Relaxed structures from a DFT study of Re on B's site in BAs (F-43m)

They can include metastable forms and reference structures, such as a clean host or a free molecule. Learned potentials proposed many of the starting structures, and made any amorphous part.

A periodic cell (As27B26Re, charge +2, net moment 2 μB), relaxed in DD-RSH-CAM:
54
Lattice="-7.1767 0 7.1767 0 7.1767 7.1767 -7.1767 7.1767 0" pbc="T T T"
B -2.413 2.415 0.006
B -4.762 4.764 0.006
Re -7.176 7.178 0.183
B -2.438 0.039 2.431
B -4.781 2.398 2.387
B -0.027 2.444 2.433
B -7.149 4.735 2.433
B -2.394 4.78 2.387
B -4.737 7.14 2.431
As -3.588 3.589 3.577
As -5.988 5.985 3.595
As -8.364 8.37 3.594
B -4.767 0.041 4.758
B -7.148 2.405 4.761
B -2.389 2.396 4.775
B -9.565 4.788 4.79
B -4.786 4.783 4.775
B -0.027 4.774 4.761
B -2.409 7.138 4.758
B -7.176 7.178 4.789
B -4.787 9.568 4.79
As -5.989 3.606 5.967
As -8.371 5.983 5.974
As -3.61 5.986 5.966
As -10.742 8.37 5.966
As -5.981 8.372 5.974
As -8.363 10.749 5.967
B -4.743 2.433 7.116
B -2.433 4.745 7.116
B -7.176 4.792 7.174
B -9.563 7.177 7.174
B -4.789 7.179 7.174
B -7.176 9.563 7.174
As -8.371 3.602 8.356
As -10.751 5.978 8.356
As -5.984 5.987 8.36
As -8.368 8.369 8.36
As -3.601 8.377 8.356
As -10.764 10.766 8.386
As -5.981 10.754 8.357
As -12.941 8.586 8.557
As -8.588 12.946 8.557
B -4.796 4.799 9.568
B -7.176 7.178 9.561
B -9.556 9.557 9.568
As -8.372 5.979 10.737
As -5.98 8.377 10.737
As -10.747 8.377 10.777
As -8.376 10.747 10.778
As -13.153 10.786 10.778
As -10.781 13.155 10.777
As -8.471 8.46 13.022
As -13.059 13.072 13.023
As -10.764 10.766 13.146

A periodic cell (As27B26Re, charge +3, net moment 1 μB), relaxed in DD-RSH-CAM:
54
Lattice="-7.1767 0 7.1767 0 7.1767 7.1767 -7.1767 7.1767 0" pbc="T T T"
B -2.413 2.398 0.031
B -4.799 4.77 0.044
B -4.757 2.407 2.362
B -0.024 2.403 2.411
B -2.397 4.782 2.404
B -4.781 7.151 2.413
As -3.589 3.583 3.577
As -6.005 5.973 3.588
As -8.373 8.346 3.581
B -2.374 2.399 4.74
B -4.767 4.8 4.746
B -9.591 4.771 4.835
B -0.048 4.763 4.808
B -2.418 7.139 4.797
B -7.188 7.164 4.794
B -4.804 9.557 4.81
Re -6.019 1.147 6.005
As -5.949 3.731 6.006
As -8.381 5.975 5.993
As -3.612 5.965 5.992
As -10.621 8.403 6.01
As -6 8.354 5.989
As -8.394 10.73 5.99
B -4.735 2.433 7.162
B -7.212 4.789 7.217
B -2.419 4.752 7.153
B -9.568 7.138 7.22
B -4.804 7.165 7.185
B -7.191 9.546 7.188
As -8.388 3.58 8.386
As -10.78 5.965 8.389
As -5.992 5.973 8.38
As -3.598 8.348 8.368
As -8.389 8.36 8.382
As -6.005 10.739 8.383
As -8.394 13.093 8.388
As -13.159 8.371 8.489
As -10.755 10.78 8.466
B -4.831 4.783 9.603
B -7.222 7.134 9.558
B -2.398 7.177 9.563
B -9.577 9.524 9.602
B -7.177 11.933 9.584
As -5.997 8.372 10.597
As -8.391 5.967 10.786
As -10.785 8.363 10.798
As -13.173 10.755 10.803
As -8.42 10.773 10.785
As -10.76 13.115 10.78
B -4.801 7.207 11.913
B -7.176 9.549 11.914
As -8.498 8.309 13.228
As -10.8 10.75 13.181
As -13.296 13.037 13.304
